Simulation summary

crystal, space group, case, method, remark, result, observed
Sn4SbAs3, Pm-3m, -, SCAN, doubtful, DOS within ~0.4 eV of E_F 0.359 states/eV per atom, -
zinc-blende GaSb, F-43m, -, GGA-PBEsol, -, volume 28.6 Å^3/atom, -
SnS, P42/mmc, -, DFT-LDA, -, volume 24.9 Å^3/atom, SnS (Pnma): volume = 24.54 Å³/atom (diffraction)
LiBaAs, "P6̄m2, hexagonal", under 1.5 GPa, GGA-PBEsol, without LO-TO splitting, ω_max(Γ) 383 cm⁻¹, -
tetragonal PbTiO3, P4mm, -, PET-OMat-S (machine-learned potential), doubtful: it relaxed to a cell whose proportions differ from the given one's by over 8%, volume 14.0 Å^3/atom, "volume = 12.67 Å³/atom (158 K, diffraction)"
Ga₄As₃Sb, "I4̄2m, tetragonal", keeping the In₄As₃Sb lattice, GGA-PBEsol, -, mean nearest-neighbour distance 2.659 Å; average distance from the Ga site to its 4 nearest neighbors 2.685 Å, -
hexagonal molybdenum monophosphide, -, -, PW91, -, calculated band gap 0.00 eV, "band gap = 0 eV (a metal, no gap)"
LiGa₂, "Fm3̄m, cubic", keeping the AuGa₂ lattice, GGA-PBE, -, DOS within ~0.2 eV of E_F 0.438 states/eV per atom; mean magnitude of the group velocity on the Fermi surface 11.00 10⁵ m/s; elastic constant C11 21.83 GPa; elastic constant C12 20.86 GPa; elastic constant C44 -2.84 GPa, -
wurtzite aluminum monophosphide, "P6₃mc, hexagonal", -, PET-OMat-S (machine-learned potential), -, "lattice thermal conductivity at 300 K, averaged over x, y and z 80.12 W/mK; basal-plane (⊥ c) lattice thermal conductivity at T = 300 K 81.98 W/mK; c-axis κ_lat at 300 K 76.41 W/mK; isotopically pure lattice thermal conductivity κ_pure at 300 K, averaged over x, y and z 80.12 W/mK", "AlP (F-43m): thermal conductivity = 0.9 W/(cm K) (300 K); AlP (cubic, F-43m): thermal conductivity = 92 W/(m K)"
2H-zinc monosulfide, -, +0.5% strain applied along the [0001] axis, GGA-PBEsol, -, calculated minimum vertical band gap 2.132 eV, "unstrained ZnS (2H, P63mc): band gap = 3.91 eV (2 K, gap at Gamma)"
NbMo2, P-3m1, -, PET-OMAD-S (machine-learned potential), without LO-TO splitting, ω_max(Γ) 225 cm⁻¹, -
Al₃PSb₂, "Imm2, orthorhombic", -, PET-OMAD-S (machine-learned potential), -, ΔH_f -0.24 eV per atom, -